BaHSBr [P63mc] by r²SCAN, of the electrons alone, at long wavelengths -> double refraction 0.070, refraction index 1.778
KAsF$_{6}$ [P312] by r²SCAN, of the electrons alone, at long wavelengths -> double refraction 0.006, refraction index 1.338
CdC$_{2}$O$_{4}$ [P2$_{1}$/c] by r²SCAN, of the electrons alone -> double refraction 0.250, refraction index 1.732
Rb$_{2}$Tl$_{2}$I$_{5}$Br$_{3}$ [P4mm] by r²SCAN, of the electrons alone, at long wavelengths -> double refraction 0.898
NaGeI$_{3}$ [Cmc2$_{1}$] by r²SCAN, of the electrons alone, at long wavelengths -> double refraction 0.261, refraction index 2.387
Cs$_{2}$LiBiCl$_{6}$ [Fm$\bar{3}$m] by r²SCAN, of the electrons alone -> double refraction 0.000, refraction index 1.790
Ca$_{2}$CdSb$_{2}$ [Cmc2$_{1}$] by r²SCAN, of the electrons alone, at long wavelengths -> double refraction 0.133, refraction index 3.310
LiSrP [P$\bar{6}$m2] by r²SCAN, of the electrons alone, at long wavelengths -> double refraction 0.267, refraction index 2.659
TlBO2 [P21] by r²SCAN, of the electrons alone, at long wavelengths -> double refraction 0.123, refraction index 1.950
LiBa2SbTe [P-6m2] by r²SCAN, of the electrons alone, at long wavelengths -> double refraction 0.008, refraction index 2.604
TlInS$_{2}$-II by r²SCAN, of the electrons alone -> double refraction 0.391, refraction index 2.981; vs measured: TlInS2 (C2/c): refractive index = 2.58 (at 1100 nm, in the basal plane, 300 K, reflection and transmission)
Al(N$_{3}$)Cl$_{2}$ [C2/m] by r²SCAN, of the electrons alone, at long wavelengths -> double refraction 0.330, refraction index 1.710
xenotime YPO$_{4}$ by HSE06, of the electrons alone, at long wavelengths -> double refraction 0.099, refraction index 1.734; vs measured: size of the birefringence = 0.095 (xenotime, at 589 nm), refractive index = 1.72
CuC$_{2}$N$_{3}$ [Cmcm] by r²SCAN, of the electrons alone -> double refraction 0.918, refraction index 2.097
TlAgCdSe$_{2}$ [I$\bar{4}$m2] by r²SCAN, of the electrons alone, at long wavelengths -> double refraction 0.009, refraction index 3.072
K$_{2}$BiCuCl$_{6}$ [R3] by r²SCAN, of the electrons alone, at long wavelengths -> double refraction 0.108, refraction index 1.833